## Hf2ZrCN2 [P3m1], Ti substituting for Hf (next to 3 C and 3 N), 1 in 8
DFT-PBE results
ΔE_sub: 0.3 eV

## AuCuSn₂ [P-6m2], (11-20) slab, film 10.8 angstroms in thickness
DFT-PBEsol results
work function Φ: 4.2 eV

## SnSi7C8 [F-43m]
MACE-MPA-0 (machine-learned potential) results
Voigt–Reuss–Hill shear modulus: 137.2 GPa
modulus of elasticity (Hill average): 334.7 GPa
c11: 312.2 GPa
c12: 142.7 GPa
c44: 189.4 GPa
ω_max(Γ) of the simulation cell: 829.3 cm-1

## Ag₂GaAlS₄ [I-4], Ag_S× center, 32-atom simulation cell
r2SCAN+D4 results
total magnetization of the cell: 1 μB
highest spin moment of any atom: 0.094 μB

## HfSn₂S₅Se [Cm], sheet, thickness 1 layer
rev-vdW-DF2 results
remark: doubtful: it includes the strain energy of another functional's geometry
formation enthalpy: -0.7 eV per atom

## HfZr [R-3m], neutral Zr vacancy, 32-atom cell, Zr-rich
PET-MAD-S 1.6 (machine-learned potential) results
formation enthalpy: 2.0 eV

## tiemannite (HgSe), (110) slab, film 6.6 angstroms in thickness
DFT-PBEsol results
specific surface energy: 0.2 J m⁻²

## Sr₄NbSnTi₂O₁₂ [I4/mmm]
DFT-PBE results
average volume per atom: 13 Å3/atom

## Ga₂Al₃Sb₅ [Cm], (010) slab, film 8.8 angstroms in thickness
PBE+D3(BJ) results
remark: doubtful: it includes the strain energy of another functional's geometry
specific surface energy: 0.7 J m⁻²

## Ga₂TeSe [P6₃mc]
optB88-vdW results
harmonic mean of the directional hole effective masses: 0.151 m_e

## MnP-type NiSi [Pnma], (001) slab, film 5.6 angstroms in thickness
DFT (r2SCAN) results
work function Φ: 4.4 eV
experimental value: NiSi (Pnma): work function = 4.84 eV

## ZrTiO4 [P2/c]
DFT (LDA) results
average volume per atom: 12 Å3/atom

## Li8Ge2SO7 [Pm]
rSCAN results
remark: doubtful
harmonic mean of the directional hole effective masses: 1.663 m_e

## chalcopyrite CuInSe₂
DFT (LDA) results
Voigt–Reuss–Hill shear modulus: 24.34 GPa
modulus of elasticity (Hill average): 65.28 GPa
c11: 87.68 GPa
c12: 58.50 GPa
c13: 58.75 GPa
c33: 87.95 GPa
experimental value: shear modulus = 21.81 GPa (polycrystal, 295 K, from pulse-echo speeds of sound), Young's modulus = 68.8 GPa (chalcopyrite, ultrasound)

## alpha-LiAlO₂ [R-3m], V_Al× center, 64-atom simulation cell
RPBE results
total magnetization of the cell: 3.001 μB
highest spin moment of any atom: 0.303 μB

## La₂ScAlO₆ [R-3], (11-20) slab, film 5.6 angstroms in thickness
DFT-PBE results
conduction band minimum below the vacuum level: 2.0 eV